Simulation summary

Task: estimate the r²SCAN+D3(BJ) result for As substituting for Se (site 7 of 8) in TaMo3Se8 (Pm) (6.25% As).
Answer: a 6.609 angstrom, unit cell dimension b 3.346 angstrom, c lattice constant 11.60 angstrom, ⟨d⟩ from the doped site to its 3 NNs 2.540 angstrom and relative variation of the volume per atom -0.739 %

Task: estimate the r2SCAN meta-GGA result for W substituting for Ta in Ta2Nb2Mn (I4/mmm) (1 in 10).
Answer: a 3.166 angstrom, c lattice constant 16.31 angstrom, ⟨d⟩ from the doped site to its 14 NNs 2.927 angstrom and relative variation of the volume per atom -0.527 %

Task: estimate the r²SCAN+D3(BJ) result for orthorhombic SiS2 (Ibam).
Answer: a 5.502 angstrom, unit cell dimension b 9.592 angstrom and c lattice constant 5.517 angstrom
Experimentally, it has a = 5.564 Å (structure determination, on the paper's own axes).

Q: What does r2SCAN meta-GGA give for Sn substituting for Sb in MgPt7Sb2P2 (C2/m) (1 in 8)?
A: The a is 5.483 angstrom, the unit cell dimension b is 5.481 angstrom, the c lattice constant is 14.82 angstrom, the ⟨d⟩ from the doped site to its 5 NNs is 2.764 angstrom and the relative variation of the volume per atom is 0.010 %.

Q: What does r2SCAN meta-GGA give for a chlorine-on-phosphorus substitution in TaCo2P2 (No. 164) (1-in-12 replacement)?
A: The a is 3.591 angstrom, the c lattice constant is 5.839 angstrom, the ⟨d⟩ from the doped site to its 4 NNs is 2.202 angstrom and the relative variation of the volume per atom is 0.661 %.

Q: What does DFT (PBEsol) give for an yttrium-on-tin substitution in stannite-type CZTS (1-in-4 replacement)?
A: The a is 5.398 angstrom, the c lattice constant is 10.78 angstrom, the ⟨d⟩ from the doped site to its 4 NNs is 2.566 angstrom and the relative variation of the volume per atom is 0.991 %.

Task: estimate the r2SCAN meta-GGA result for AgGa4Al3 (No. 12).
Answer: a 20.48 angstrom, unit cell dimension b 2.793 angstrom, c lattice constant 4.899 angstrom, density 5.558 g/cm^3, average nearest-neighbor distance ⟨dNN⟩ 2.711 angstrom and interaxial angle β in the conventional cell 94.05 degrees

Q: What does DFT (PBEsol) give for Pd2AgSn (No. 123)?
A: The a is 4.159 angstrom and the c lattice constant is 3.779 angstrom.

Task: estimate the r2SCAN meta-GGA result for YbCuPbSe3 (No. 63).
Answer: a 4.005 angstrom, unit cell dimension b 13.62 angstrom and c lattice constant 10.64 angstrom

Task: estimate the r2SCAN meta-GGA result for Sr2AgAuO4 (No. 12).
Answer: a 7.261 angstrom, unit cell dimension b 9.529 angstrom and c lattice constant 3.613 angstrom

Q: What does r2SCAN meta-GGA give for a tellurium-on-arsenic substitution (site 1 of 2) in Al5As3Sb2 (No. 8) (1-in-15 replacement)?
A: The a is 7.196 angstrom, the unit cell dimension b is 20.86 angstrom, the c lattice constant is 4.181 angstrom, the ⟨d⟩ from the doped site to its 4 NNs is 2.727 angstrom and the relative variation of the volume per atom is 0.808 %.

Q: What does r2SCAN meta-GGA give for a rhenium-on-manganese substitution in LaYMn4Si4 (No. 123) (1-in-12 replacement)?
A: The a is 3.956 angstrom, the c lattice constant is 10.74 angstrom, the ⟨d⟩ from the doped site to its 4 NNs is 2.417 angstrom and the relative variation of the volume per atom is 1.032 %.

Task: estimate the r²SCAN+D3(BJ) result for Ga4Se3S (No. 31).
Answer: a 3.711 angstrom, unit cell dimension b 15.99 angstrom and c lattice constant 6.424 angstrom

Task: estimate the r2SCAN meta-GGA result for Ag7Al3 (No. 6).
Answer: a 4.043 angstrom, unit cell dimension b 4.052 angstrom and c lattice constant 10.35 angstrom

Q: What does HSE06 hybrid DFT give for a carbon-on-oxygen substitution (next to 1 Sn) in Ruddlesden-Popper barium orthostannate (No. 139) (doped with 25% carbon)?
A: The a is 4.257 angstrom, the c lattice constant is 13.71 angstrom, the average distance from the impurity site to its closest neighbour is 2.212 angstrom and the relative variation of the volume per atom is 8.628 %.

Task: estimate the r2SCAN meta-GGA result for As substituting for Bi in La2Sc2Bi2P (I4/mmm) (1 in 10).
Answer: a 4.878 angstrom, c lattice constant 16.78 angstrom, ⟨d⟩ from the doped site to its 9 NNs 3.260 angstrom and relative variation of the volume per atom -1.136 %

Task: estimate the r2SCAN meta-GGA result for a tin-on-gallium substitution (site 2 of 2) in VGa3 (No. 139) (1-in-27 replacement).
Answer: a 3.722 angstrom, c lattice constant 8.444 angstrom, ⟨d⟩ from the doped site to its 12 NNs 2.815 angstrom and relative variation of the volume per atom 1.642 %

Q: What does r2SCAN meta-GGA give for Ca4PdAu2Ag (No. 166)?
A: The a is 5.096 angstrom, the c lattice constant is 24.88 angstrom, the density is 6.843 g/cm^3, the average nearest-neighbor distance ⟨dNN⟩ is 3.069 angstrom and the shortest nearest-neighbor distance is 3.028 angstrom.

Task: estimate the DFT (PBEsol) result for CoPt4 (No. 87).
Answer: a 6.093 angstrom, c lattice constant 3.847 angstrom, density 19.52 g/cm^3, average nearest-neighbor distance ⟨dNN⟩ 2.692 angstrom and shortest nearest-neighbor distance 2.686 angstrom

Task: estimate the r²SCAN+D3(BJ) result for Ta2Sn2S7Se (No. 156).
Answer: a 3.530 angstrom and c lattice constant 23.92 angstrom

Task: estimate the r2SCAN meta-GGA result for a molybdenum-on-niobium substitution (next to 8 Nb) in Nb3Ru (No. 123) (1-in-24 replacement).
Answer: a 4.552 angstrom, c lattice constant 3.212 angstrom, ⟨d⟩ from the doped site to its 8 NNs 2.763 angstrom and relative variation of the volume per atom -0.387 %

Q: What does r²SCAN+D3(BJ) give for a tellurium-on-selenium substitution in beta-gallium selenide (No. 194) (1-in-16 replacement)?
A: The a is 3.773 angstrom, the c lattice constant is 16.22 angstrom, the ⟨d⟩ from the doped site to its 3 NNs is 2.609 angstrom and the relative variation of the volume per atom is 1.673 %.

Q: What does r2SCAN meta-GGA give for a sodium-on-calcium substitution in antiperovskite Ca3SnO (doped with 8.33% sodium)?
A: The a is 4.808 angstrom, the ⟨d⟩ from the doped site to its 2 NNs is 2.471 angstrom and the relative variation of the volume per atom is -0.592 %.

Q: What does r2SCAN meta-GGA give for a zinc-on-platinum substitution in La2Pt2Pd4B (No. 139) (1-in-8 replacement)?
A: The a is 6.123 angstrom, the c lattice constant is 8.441 angstrom, the average distance from the impurity site to its closest neighbour is 2.234 angstrom and the relative variation of the volume per atom is 0.246 %.

Q: What does r2SCAN meta-GGA give for a selenium-on-phosphorus substitution in Cs3BP2 (No. 15) (1-in-8 replacement)?
A: The a is 9.921 angstrom, the unit cell dimension b is 9.829 angstrom, the c lattice constant is 9.921 angstrom, the average distance from the impurity site to its closest neighbour is 1.879 angstrom and the relative variation of the volume per atom is 1.585 %.

Q: What does r2SCAN meta-GGA give for Cd4MnS4Se (No. 82)?
A: The a is 9.278 angstrom and the c lattice constant is 5.863 angstrom.

Q: What does r2SCAN meta-GGA give for a rhodium-on-vanadium substitution in A15 V3Au (1-in-24 replacement)?
A: The a is 4.840 angstrom, the ⟨d⟩ from the doped site to its 14 NNs is 2.818 angstrom and the relative variation of the volume per atom is -0.039 %.

Task: estimate the r²SCAN+rVV10 result for Bi3GaS3Te3 (No. 6).
Answer: a 7.130 angstrom, unit cell dimension b 4.118 angstrom, c lattice constant 10.62 angstrom, density 6.551 g/cm^3, average nearest-neighbor distance ⟨dNN⟩ 2.678 angstrom and interaxial angle β in the conventional cell 107.2 degrees

Q: What does r2SCAN meta-GGA give for a silicon-on-boron substitution in SrB2F8 (No. 12) (1-in-8 replacement)?
A: The a is 11.98 angstrom, the unit cell dimension b is 4.978 angstrom, the c lattice constant is 4.643 angstrom, the ⟨d⟩ from the doped site to its 4 NNs is 1.675 angstrom and the relative variation of the volume per atom is 2.505 %.

Task: estimate the HSE06 hybrid DFT result for a fluorine-on-oxygen substitution (site 3 of 5) in SrBiVO5 (No. 2) (1-in-20 replacement).
Answer: a 5.847 angstrom, unit cell dimension b 7.164 angstrom, c lattice constant 7.154 angstrom, ⟨d⟩ from the doped site to its 2 NNs 2.365 angstrom and relative variation of the volume per atom -0.695 %

Q: What does r2SCAN meta-GGA give for Sn substituting for Sb in In5AsSb4 (I-4) (1 in 12)?
A: The a is 10.21 angstrom, the c lattice constant is 6.458 angstrom, the ⟨d⟩ from the doped site to its 4 NNs is 2.787 angstrom and the relative variation of the volume per atom is -0.582 %.

Q: What does r2SCAN meta-GGA give for BaMg6Ga4 (No. 187)?
A: The a is 7.934 angstrom and the c lattice constant is 4.479 angstrom.